Simulation summary

Task: estimate the r2SCAN result for TiGe2 (I4/mmm, #139).
Answer: density of states N(E) averaged over approximately E_F ± 0.2 eV 0.871 states/eV per atom and avg. Fermi velocity v_F 4.570 10⁵ m/s

Q: What does HSE06 give for HfSi2 (P6_422, #181)?
A: The density of states N(E) averaged over approximately E_F ± 0.2 eV is 0.287 states/eV per atom.

Task: estimate the r2SCAN-L result for MoP2 (Cmc21) (-1.5% uniaxial strain along [100], other dimensions held).
Answer: density of states N(E) averaged over approximately E_F ± 0.2 eV 0.168 states/eV per atom, strain-induced change in total energy 3.505 meV/atom and uniaxial stress (+ tensile, − compressive) -4.774 GPa

Q: What does HSE06 give for LaPd2Au4 (I4/mmm, #139)?
A: The density of states N(E) averaged over approximately E_F ± 0.2 eV is 0.345 states/eV per atom.

Q: What does r2SCAN give for ordered In0.2Ga0.8Bi (I-4m2, #119)?
A: The density of states N(E) averaged over approximately E_F ± 0.2 eV is 0.074 states/eV per atom.

Task: estimate the AM05 result for AlHfIr2 (Fm-3m).
Answer: density of states N(E) averaged over approximately E_F ± 0.2 eV 0.889 states/eV per atom and avg. Fermi velocity v_F 3.096 10⁵ m/s

Q: What does HISS give for ZrVRu2 (Fm-3m, #225)?
A: The density of states N(E) averaged over approximately E_F ± 0.2 eV is 0.508 states/eV per atom and the avg. Fermi velocity v_F is 4.338 10⁵ m/s.

Q: What does rVV10 give for Sn3Se2Te4 (P-3m1, #164)?
A: The density of states N(E) averaged over approximately E_F ± 0.2 eV is 0.623 states/eV per atom.

Task: estimate the vdW-DF result for LaMg2Si2 (I4/mmm, #139).
Answer: density of states N(E) averaged over approximately E_F ± 0.2 eV 0.473 states/eV per atom

Q: What does r2SCAN+rVV10 give for ZnNiH3 (Pm-3m, #221)?
A: The density of states N(E) averaged over approximately E_F ± 0.2 eV is 0.221 states/eV per atom.

Task: estimate the HSE06 result for W2IrNi (P4/mmm, #123).
Answer: density of states N(E) averaged over approximately E_F ± 0.2 eV 0.403 states/eV per atom, avg. Fermi velocity v_F 5.892 10⁵ m/s, arithmetic mean of the Voigt and Reuss shear moduli 156.6 GPa, VRH Young's modulus 405.3 GPa, elastic stiffness coefficient c11 443.1 GPa and elastic stiffness coefficient c12 310.3 GPa

Q: What does HSE06 give for ordered Ga0.25Al0.75 (C2/m, #12)?
A: The density of states N(E) averaged over approximately E_F ± 0.2 eV is 0.319 states/eV per atom and the avg. Fermi velocity v_F is 14.13 10⁵ m/s.

Q: What does HSE06 give for Zr2ZnGa (P4/mmm, #123) (in the unit cell of Zr2ZnAl)?
A: The density of states N(E) averaged over approximately E_F ± 0.2 eV is 0.712 states/eV per atom and the avg. Fermi velocity v_F is 3.648 10⁵ m/s.

Task: estimate the HSE06 result for Ba2N2Br (C2/c) (-1.6% uniaxial strain along [100]).
Answer: density of states N(E) averaged over approximately E_F ± 0.2 eV 0.160 states/eV per atom, strain-induced change in total energy 0.949 meV/atom and uniaxial stress (+ tensile, − compressive) -0.773 GPa

Task: estimate the r2SCAN result for orthorhombic MoB (+1.6% equibiaxial strain in (001), other strain components zero).
Answer: density of states N(E) averaged over approximately E_F ± 0.2 eV 0.461 states/eV per atom, avg. Fermi velocity v_F 5.768 10⁵ m/s and average of the two in-plane principal stresses (tension taken as positive) 11.16 GPa

Q: What does AM05 give for Mo3Zn (Pm-3n, #223) (remark: doubtful: the average over energy may be far from the value at the Fermi level itself, and can even change the other way)?
A: The density of states N(E) averaged over approximately E_F ± 0.2 eV is 0.654 states/eV per atom.

Q: What does AM05 give for MnNi2Al3 (P4/mmm)?
A: The density of states N(E) averaged over approximately E_F ± 0.2 eV is 0.467 states/eV per atom, the spin polarisation near the Fermi level is -18.03 % and the maximum site-projected spin moment is 2.064 μ_B.

Task: estimate the HSE06 result for TiAlC2 (P3m1, #156) (in the unit cell of WAlC2).
Answer: density of states N(E) averaged over approximately E_F ± 0.2 eV 0.042 states/eV per atom, spin polarisation near the Fermi level -99.90 % and maximum site-projected spin moment 0.403 μ_B

Task: estimate the HSE06 result for VTa3 (P4/mmm, #123).
Answer: density of states N(E) averaged over approximately E_F ± 0.2 eV 1.226 states/eV per atom and avg. Fermi velocity v_F 5.368 10⁵ m/s

Q: What does WC give for InPb (P4/mmm, #123)?
A: The density of states N(E) averaged over approximately E_F ± 0.2 eV is 0.507 states/eV per atom and the avg. Fermi velocity v_F is 12.17 10⁵ m/s.

Task: estimate the PBEsol+U result for NdNiSi3 (I4mm, #107).
Answer: density of states N(E) averaged over approximately E_F ± 0.2 eV 0.260 states/eV per atom, spin polarisation near the Fermi level 4.96 % and maximum site-projected spin moment 2.875 μ_B

As measured, unstrained CrB2 (hexagonal C32 (AlB2-type), P6/mmm) has an ordered moment of 0.5 μB (single crystal, for Cr, neutron scattering).
Q: What does r2SCAN give for AlB2-type CrB2 (P6/mmm, #191) (+2.25% equibiaxial strain in (11-20), other strain components zero)?
A: The density of states N(E) averaged over approximately E_F ± 0.2 eV is 0.372 states/eV per atom, the avg. Fermi velocity v_F is 3.520 10⁵ m/s, the spin polarisation near the Fermi level is 61.21 %, the maximum site-projected spin moment is 2.197 μ_B, the strain-induced change in total energy is 13.78 meV/atom and the average of the two in-plane principal stresses (tension taken as positive) is 12.08 GPa.

Task: estimate the PBEsol result for Sc2HfCu (P4/mmm, #123) (-1% [001] uniaxial strain).
Answer: density of states N(E) averaged over approximately E_F ± 0.2 eV 1.037 states/eV per atom, avg. Fermi velocity v_F 2.764 10⁵ m/s, strain-induced change in total energy 0.639 meV/atom and uniaxial stress (+ tensile, − compressive) -0.746 GPa

Task: estimate the AM05 result for MoCu3 (Pmmn, #59) (in the unit cell of MoNi3).
Answer: density of states N(E) averaged over approximately E_F ± 0.2 eV 0.842 states/eV per atom